First-principles data

r2SCAN+rVV10 predicts that PdRb$_{2}$Se$_{2}$ in Immm has a V/N of 28.8 Å³ per atom.
r2SCAN+rVV10 predicts that bismuth trifluoride (BiF$_{3}$) in R$\bar{3}$ has a V/N of 14.7 Å³ per atom. In experiments on BiF3 (Fm-3m), the volume is 12.10 Å³/atom (295 K, diffraction).